In the lab, unstrained Pt2Si (I4/mmm) shows a volume of 15.49 Å³/atom (diffraction).
Q: What does PBEsol give for alpha-Pt2Si ((110) biaxial strain, ε = +2.4%)?
A: The volume is 15.8 Å^3/atom.